Crystal & Symmetry & System & Functional & Remark & Result & observed \\
\hline
C$_4$H$_5$N$_3$O$_5$ & P-1 & - & r2SCAN+D3(BJ) & - & V/N 9.4 Å³ per atom & volume 9.84 Å³/atom (170 K, diffraction) \\
Cd$_4$Hg$_3$S$_2$Se$_5$ & R3m & - & r²SCAN & - & mass density 7.909 g/cm3; average nearest-neighbor distance 2.807 angstrom; cell length a 3.998 angstrom; c 68.73 angstrom; average of the 6 shortest interatomic distances from the Hg site 2.835 angstrom & - \\
NaCaLuF6 & P3 & - & PET-MAD-S 1.6 (machine-learned potential) & without LO-TO splitting & ω$_{max}$(Γ) 434 1/cm & - \\
rubidium calcium magnesium arsenide Rb$_2$CaMgAs$_2$ & P-4m2 & - & PBEsol & - & V/N 30.9 Å³ per atom & - \\
titanium vanadium indium germanide TiV$_3$In$_2$Ge$_2$ & P3m1 & - & LDA & - & V/N 16.8 Å³ per atom & - \\
potassium lithium lead chloride KLi$_2$Pb$_2$Cl$_8$ & P-1 & - & AM05 & - & D(E) averaged from about 0.4 eV below to about 0.4 eV above E$_F$ 0.237 states/eV per atom & - \\
Mn$_6$NiBi$_2$ intermetallic & P-62m & -3% equibiaxial strain in (10-10), other strain components zero & PBEsol & - & calculated energy gap 0.00 eV & - \\
K2NaLaF6 & I4/m & -0.75% biaxial strain in the (001) plane & PBEsol & - & V/N 17.5 Å³ per atom & - \\